Simulation summary

compound  space group  system  functional  remark  result  measured
Ta₂NbAsP₂  Amm2, orthorhombic  (010) face, 14.9 Å slab  r2SCAN  -  surface energy 2.67 J/m²  -
Cs₅AuAsP  R3m, rhombohedral  -  DD-r2SCANH  -  calculated band gap 1.65 eV  -
In₄GaPAs₄  Cm, monoclinic  -  vdW-DF-cx  -  calculated gap between filled and empty levels 0.051 eV  -
MgZnO₂  P3m1, trigonal  -  HSE06  -  calculated widest gap near the Fermi level 3.521 eV; calculated gap between filled and empty levels 3.521 eV  MgZnO2 (alloy, P63mc): band gap 4.5 eV (film)
SnGe₄Si  Cm, monoclinic  neutral Ge-on-Sn antisite (next to 2 Ge and 2 Si), 36-atom simulation cell, with respect to the elemental phases  optB88-vdW  doubtful: it includes the strain energy of another functional's geometry  formation energy -0.34 eV  -
Tl₅Br₄I  C2/m, monoclinic  -  r2SCAN-L  -  calculated band gap 2.49 eV  -
Ba₂SrBi₂  P-3m1, trigonal  -  QSGW  -  calculated band gap 0.73 eV  -
BaMgO₂  P4/nmm, tetragonal  (100) face, 9.8 Å slab  r2SCAN  -  ionization potential 4.16 eV  -
YInO3  P63cm  S substituting for O (site 3 of 4), 1 in 18  r2SCAN  -  substitution energy 3.70 eV  -
MgNbCo₂  Fm-3m, cubic  -  LDA  -  density of states within about 0.2 eV of the Fermi level 0.893 states/eV per atom; mean Fermi velocity 2.442 10⁵ m/s; spin polarisation near the Fermi level 26.12 %; largest spin moment on one atom 0.397 μB  -
CePdSb₂  P4/nmm, tetragonal  neutral Sb vacancy defect (4-fold site), supercell size: 32 atoms  HISS  -  density of states within about 0.4 eV of the Fermi level 0.657 states/eV per atom  -
ZnBi₂MnO₆  R3, rhombohedral  Hg dopant on a Zn site, site fraction 1/4  r2SCAN+rVV10  -  net spin moment of the cell 12 μB; largest spin moment on one atom 2.604 μB  -
BaSr2Zn  -  (110) film, about 8 Å thick (on the ordered crystal's own axes)  HSE06  -  work function 2.49 eV  -
Zn2GeO4  I41/amd  -  r2SCAN  -  lattice constant a 5.899 Å; lattice constant c 8.352 Å  -
ScCrO₄  I4₁/amd, tetragonal  (110) face, 9.5 Å slab  PBEsol  -  density of states within about 0.2 eV of the Fermi level 0.557 states/eV per atom; spin polarisation near the Fermi level 97.70 %; largest spin moment on one atom 1.048 μB  -
CdAl4AsP3S  Pm  -  PET-OMAD-S (machine-learned potential)  -  transverse speed of sound in a polycrystal 3.329 km/s; elastic Debye temperature 397.2 K  -
In₃PAs₂  Pm, monoclinic  -  optPBE-vdW  -  formation energy -0.22 eV per atom  -
SrMg₆La₅  -  (001)-cut slab, approximately 8 Å thick, {110} in cubic notation, with neodymium replacing the outermost lanthanum  PBEsol  -  calculated band gap 0.00 eV  -
SnGe₅Te₆  Pm, monoclinic  neutral Ge vacancy defect (site 3 of 3), supercell size: 24 atoms  r2SCAN  -  mean outward shift of the defect site's first shell of neighbours 0.069 Å; largest shift of a host atom 0.212 Å  -
Y₃AlN  Pm-3m, cubic  -  MGGAC  -  calculated band gap 0.00 eV  -
Ba₂CN₂Br₂  C2/m, monoclinic  S dopant on a Br site, site fraction 1/8  HSE06  -  calculated widest gap near the Fermi level 3.536 eV; calculated gap between filled and empty levels 1.367 eV; net spin moment of the cell 1 μB; largest spin moment on one atom 0.838 μB  -
Hf₃Ti₂Se₈Te₂  -  two-dimensional structure  HSE12s  -  electron affinity 5.02 eV  -
CoNi  -  (001)-cut slab, t_film ≈ 8 Å, surface ∥ parent {10-11}_hex  PBEsol  -  work function 5.05 eV  -
MnAlF₅  Cmcm, orthorhombic  Li dopant on a Mn site, site fraction 1/6  r2SCAN  -  substitution energy 0.27 eV  -
Nb₈Ir  Fmmm, orthorhombic  (010) face, 9.7 Å slab  HSEsol  -  work function 3.93 eV  -
Sn₂OF₅  C2/m, monoclinic  Ge dopant on a Sn site (site 1 of 3), x_Ge = 25%  HSE06  -  calculated widest gap near the Fermi level 3.624 eV; calculated gap between filled and empty levels 3.624 eV  -
SrRu₂O₆  P-31m, trigonal  Se dopant on an O site, site fraction 1/18  PBEsol  doubtful: the cells may differ in a second way, such as a distortion that only some of them made, so their differences needn't come from the stated change  substitution energy 2.44 eV  -
SnSi₃C  Cm, monoclinic  -  PBEsol  -  volume 17.5 Å³ per atom  -
Sr₂PdCu₃Sn₄  C222, orthorhombic  -  vdW-DF2  -  density of states within about 0.4 eV of the Fermi level 0.449 states/eV per atom  -
Ti₂TaSn  P4₂/mmc, tetragonal  neutral Ta vacancy defect, 32-atom simulation cell, with respect to the elemental phases  PBEsol  -  formation energy 1.42 eV  -
Fe₃RhCo₂  P4/mmm, tetragonal  neutral Rh vacancy defect, supercell size: 24 atoms  PBEsol  -  density of states within about 0.4 eV of the Fermi level 0.883 states/eV per atom; spin polarisation near the Fermi level -58.63 %; net spin moment of the cell 50.84 μB; largest spin moment on one atom 2.939 μB  -
YNi₁₁Si  C2/m, monoclinic  neutral Ni vacancy defect (next to 8 Ni and 2 Si), 26-atom simulation cell, with respect to the elemental phases  LDA  doubtful: it includes the strain energy of another functional's geometry  formation energy 1.85 eV  -